Simulation summary

We ran DFT-PBEsol on orthorhombic LaTiO$_3$ (Pnma, #62) (-1.5% biaxial strain parallel to (001)) and found that its cell parameter a is 5.496 Å, its cell length b is 7.717 Å, its c-axis length is 5.599 Å, its mass density is 6.567 g/cc, its average nearest-neighbour interatomic distance is 2.075 Å and its minimum first-shell distance around O is 1.966 Å. Measurements on LaTiO3 (orthorhombic perovskite, GdFeO3-type, Pnma) find a = 5.634, b = 5.616, c = 7.915 Å (293 K, Pbnm setting, high-resolution neutron powder diffraction, on the paper's own axes).
When a two-dimensional (2D) nanosheet of SnPbSSe is calculated with DFT-HSE06 (remark: doubtful), the valence band maximum below the vacuum level is 3.80 eV.
We ran mBJ on trigonal ScInGa$_2$O$_6$ (P$\bar{3}$m1, #164) (remark: doubtful) and found that its hole effective mass (harmonic mean over directions) is 3.323 m₀.
When Ag (at 9 GPa) is calculated with DFT-PBE, the DOS within ~0.2 eV of E$_F$ is 0.260 states/eV per atom and the avg. Fermi velocity v$_F$ is 14.30 10⁵ m/s.
We ran DFT-PBEsol on Cd2HgZn3Te6 (P3m1) (P3m1 order with 40% unlike pairs) and found that its cell parameter a is 4.432 Å, its c-axis length is 21.97 Å, its mass density is 6.164 g/cc and its average nearest-neighbour interatomic distance is 2.700 Å.
We ran TPSS on cubic ReO$_3$ (Pm$\bar{3}$m, #221) (+0.5% biaxial strain parallel to (110)) (remark: doubtful) and found that its DOS within ~0.2 eV of E$_F$ is 0.228 states/eV per atom.
We ran DFT-r2SCAN on monoclinic TiSbSe$_2$Te$_2$ (Pm, #6) and found that its DOS within ~0.2 eV of E$_F$ is 0.360 states/eV per atom.
When monoclinic CrMn$_2$Se$_3$ (C2/m, #12) is calculated with DFT-PBEsol, the enthalpy of formation is -0.33 eV per atom.
We ran rev-vdW-DF2 on hexagonal NbMoPt$_6$ (P$\bar{6}$m2, #187) (uniaxial [0001] strain of +2%) and found that its volume per atom is 15.7 Å3/atom.
When hexagonal CuCd$_4$As$_3$ (P$\bar{6}$m2, #187) is calculated with DFT-PBEsol, the cell parameter a is 4.718 Å, the c-axis length is 8.906 Å, the mass density is 7.137 g/cc, the average nearest-neighbour interatomic distance is 2.732 Å, the minimum first-shell distance around Cd is 2.724 Å and the largest Cd–ligand distance in the first coordination shell is 3.208 Å.
When rhombohedral SrMgSe$_2$ (R$\bar{3}$m, #166) (-1.5% biaxial strain parallel to (0001)) is calculated with PBEsol+D3, the lowest zone-centre optic mode frequency (negative when imaginary) is 124.3 1/cm.
We ran DFT-r2SCAN on Na4BiFe3O8 (R-3m) and found that its largest local spin magnetic moment μ$_{spin}$ is 4.080 μ_B.
When monoclinic Pt$_5$NiGe$_2$Si (Pm, #6) is calculated with DFT-PBE, the average Ni-site bond length (4 nearest neighbors) is 2.425 Å.
When hexagonal BaTiO$_3$ is calculated with PET-MAD-S 1.6 (machine-learned potential) (remark: without LO-TO splitting), the maximum zone-center phonon frequency (no LO-TO splitting) is 777 1/cm. As measured, BaTiO3 (P4mm) has a highest zone-centre phonon of 519 cm⁻¹ (polycrystal, Raman).
When TiMoS4 (P-6m2) is calculated with PBE+D3(BJ), the lowest zone-centre optic mode frequency (negative when imaginary) is 32.17 1/cm.
We ran DFT-PBEsol on rhombohedral InAlN$_2$ (R$\bar{3}$m, #166) (using the ScAlN$_2$ cell parameters) and found that its G$_{Hill}$ is 167.4 GPa, its VRH Young's modulus is 419.7 GPa, its elastic tensor component C$_{11}$ is 500.6 GPa, its elastic tensor component C$_{12}$ is 173.7 GPa and its elastic tensor component C$_{13}$ is 164.4 GPa.
When D022 TaAl$_3$ (uniaxial [001] strain of +2%) is calculated with PET-OMat-S (machine-learned potential), the volume per atom is 16.2 Å3/atom. Experimentally, unstrained TaAl3 (I4/mmm) has a volume of 15.75 Å³/atom (293 K, diffraction).
We ran optB88-vdW on rhombohedral ZrC (R3m, #160) and found that its volume per atom is 13.5 Å3/atom. As measured, ZrC (Fm-3m) has a volume of 12.98 Å³/atom (298 K, diffraction).
When tetragonal BaPbO$_2$ (P4/mmm, #123) is calculated with DFT-r2SCAN, the average electron effective mass is 0.21 m₀.
We ran DFT-r2SCAN on tetragonal SiGe$_5$N$_8$ (I$\bar{4}$, #82) and found that its average electron effective mass is 0.24 m₀.
We ran AM05 on MnP-type NiSi (Pnma) and found that its volume per atom is 11.7 Å3/atom. In experiments on NiSi (Pnma), the volume is 12.15 Å³/atom (diffraction).
We ran SCAN on orthorhombic AgCu$_3$Ni$_2$Sn$_2$ (Amm2, #38) (at 16 GPa) and found that its DOS within ~0.2 eV of E$_F$ is 0.370 states/eV per atom.
When tetragonal Sc$_2$TaVO$_8$ (I$\bar{4}$, #82) is calculated with B3LYP, the theoretical bandgap is 4.28 eV.
We ran DFT (LDA) on trigonal Pb$_8$SSe$_4$Te$_3$ (P3m1, #156) and found that its average electron effective mass is 0.41 m₀.
We ran HSE06@PBE on orthorhombic Hf$_3$ZrO$_8$ (Amm2, #38) (+1.5% biaxial strain parallel to (001)) and found that its theoretical bandgap is 6.11 eV.
We ran LAK on trigonal AuCu$_2$In$_3$ (P$\bar{3}$m1, #164) and found that its DOS within ~0.4 eV of E$_F$ is 0.421 states/eV per atom.
We ran DFT-PBE on B2 NaF and found that its mass density is 2.976 g/cc, its average nearest-neighbour interatomic distance is 2.478 Å, its cell parameter a is 2.861 Å and its average F-site bond length (8 nearest neighbors) is 2.478 Å. In the lab, NaF (villiaumite, Fm-3m) shows a density of 2.78 g/cm³.
When trigonal Zr$_4$Sn$_2$CN (P$\bar{3}$m1, #164) is calculated with PET-OMat-S (machine-learned potential), the incompressibility is 129 GPa.
We ran DFT-r2SCAN on double perovskite Ba$_2$YNbO$_6$ (remark: without LO-TO splitting) and found that its maximum zone-center phonon frequency (no LO-TO splitting) is 808 1/cm. Experiment gives it a highest zone-centre phonon of 806 cm⁻¹ (powder, Raman).
When orthorhombic AgCuO$_4$ (Amm2, #38) is calculated with DFT (LDA) (remark: doubtful: it includes the strain energy of another functional's geometry), the enthalpy of formation is -0.09 eV per atom.
When RuCo3GeSi3 (R3) (+0.75% biaxial strain in the (0001) plane) is calculated with PET-OMat-S (machine-learned potential), the ΔE vs. the undeformed cell is 1.406 meV atom⁻¹ and the mean in-plane stress (negative in compression) is 2.498 GPa.
We ran DFT (LDA) on rhombohedral ScBi$_2$SbTe$_6$ (R3m, #160) and found that its volume per atom is 31.5 Å3/atom.